We ran GGA-PBE on Cs2S (P42/mnm) and found that its volume is 55.9 Å³/atom. As measured, Cs2S (Pnma) has a volume of 39.93 Å³/atom (diffraction).
We ran r2SCAN+rVV10 on Li2SnTe2 (P-3m1, no. 164) and found that its volume is 26.8 Å³/atom.
We ran r2SCAN+rVV10 on CaRu2SiAs (P4/nmm, no. 129) and found that its volume is 17.2 Å³/atom.
We ran r2SCAN+rVV10 on NiNbSe3 (C2/m, no. 12) and found that its volume is 21.6 Å³/atom.
We ran r²SCAN on U2Mn3FeGe4 (C2) and found that its volume is 18.0 Å³/atom.
When Ca2Pd2Ge (Fdd2, no. 43) is calculated with r²SCAN, the volume is 21.4 Å³/atom.
We ran r²SCAN on Gd2Pt12B5 (P1) and found that its volume is 14.7 Å³/atom.
We ran r²SCAN on LiC (Immm, no. 71) and found that its volume is 11.7 Å³/atom. In experiments on it, the volume is 11.99 Å³/atom (diffraction).